Q: What does r2SCAN+U give for CaCuGe2O6 (space group C2/c)?
A: The average volume per atom is 12 Å³ per atom.
When CaCuGe2O6 (P21/c) is measured, the volume is 11.76 Å³/atom (298 K, diffraction).

Q: What does r²SCAN give for Ta3O7F (space group Cmmm)?
A: The average volume per atom is 12 Å³ per atom.

Q: What does r²SCAN give for scheelite-type neodymium arsenate?
A: The average volume per atom is 13 Å³ per atom.

Task: estimate the r²SCAN result for La2Bi2O7 (space group Fd-3m).
Answer: average volume per atom 16 Å³ per atom

Q: What does r²SCAN give for Bi3MgO7 (space group Pnma)?
A: The average volume per atom is 13 Å³ per atom.

Task: estimate the r²SCAN result for LaYMn4Si4 (space group P4/mmm).
Answer: average volume per atom 18 Å³ per atom

Q: What does r²SCAN give for LaCuTeS (space group P21/c)?
A: The average volume per atom is 24 Å³ per atom.
In the lab, LaCuTeS (P21/c) shows a volume of 23.46 Å³/atom (153 K, diffraction).

Task: estimate the r2SCAN+rVV10 result for MgHgSe2 (space group I-42d).
Answer: average volume per atom 27 Å³ per atom

Task: estimate the r²SCAN result for PtSO4 (platinum(II) sulfate) (space group C2/c).
Answer: average volume per atom 14 Å³ per atom

Task: estimate the r²SCAN result for Ta2Os5SiB2 (space group P4/mbm).
Answer: average volume per atom 13 Å³ per atom

Q: What does r2SCAN+rVV10 give for InSbTe3 (space group Cmc21)?
A: The average volume per atom is 35 Å³ per atom.

Task: estimate the r²SCAN result for Ti5In2Sn (space group I4/mmm).
Answer: average volume per atom 19 Å³ per atom

Task: estimate the rev-vdW-DF2 result for HfCu (space group P4/nmm).
Answer: average volume per atom 17 Å³ per atom

Task: estimate the r²SCAN result for MoZn3 (space group I4/mmm).
Answer: average volume per atom 14 Å³ per atom

Q: What does r²SCAN give for Nd5CoTe2 (space group Pbam)?
A: The average volume per atom is 29 Å³ per atom.

Task: estimate the r2SCAN+rVV10 result for CdAs2 (cadmium diarsenide) (space group Pna21).
Answer: average volume per atom 27 Å³ per atom